First-principles data

When Nb$_2$VRh (space group P4/mmm) is calculated with revTPSS, the volume is 15.6 Å³ per atom.
We ran rSCAN on Tl$_3$In$_2$P$_3$S$_3$ (space group Pmm2) and found that its computed band gap is 0.36 eV.
We ran DFT-r2SCAN on In$_2$Al$_4$P$_3$As$_3$ (space group P3m1) and found that its computed band gap is 1.07 eV.
When K$_2$NaH$_2$F (space group Cm) (-1.2% biaxial strain in the (001) plane) is calculated with GW (G₀W₀@r²SCAN), the computed smallest direct gap is 6.526 eV.
We ran DFT-HSE06 on Na$_4$H$_2$O$_2$BrCl (space group Pm) (-3% uniaxial strain along [010]) and found that its computed smallest direct gap is 4.685 eV, its energy relative to the unstrained cell is 2.819 meV/atom and its uniaxial stress, positive in tension is -1.880 GPa.
When WPt$_2$ (space group Immm) is calculated with OFR2, the density of states within about 0.2 eV of the Fermi level is 0.554 states/eV per atom and the mean Fermi velocity is 5.639 10⁵ m/s.
When ordered CaSi$_{0.5}$Ge$_{0.5}$O$_3$ (space group Fm$\bar{3}$m) is calculated with AM05, the electron effective mass is 0.30 electron masses.
When Be$_6$Te$_5$O (space group P31m) is calculated with DFT-r2SCAN, the formation energy is -0.67 eV per atom.
We ran DFT-PBEsol on MgZn$_2$WAs$_4$ (space group I$\bar{4}$2m) and found that its elastic constant C33 is 80.70 GPa, its elastic constant C44 is 14.54 GPa, its Poisson's ratio (Hill average) is 0.389, its longitudinal speed of sound in a polycrystal is 3.841 km/s, its transverse speed of sound in a polycrystal is 1.640 km/s and its elastic Debye temperature is 192.8 K.
When Zn6SeSTe4 (space group I222) (under biaxial strain of -0.8% in the (010) plane) is calculated with DFT-PBEsol, the lowest optical phonon at the zone centre (negative if imaginary) is 42.78 cm⁻¹.
When C15 TiCo$_2$ (space group Fd$\bar{3}$m) (+2% biaxial strain in the (110) plane) is calculated with HSE12, the volume is 11.8 Å³ per atom. Experimentally, unstrained TiCo2 (Fd-3m) has a volume of 12.55 Å³/atom (diffraction).
When AgBiS (space group Pnma) is calculated with DFT-r2SCAN (remark: doubtful: the gap is so narrow that the bands may be crossed or inverted), the computed band gap is 0.12 eV.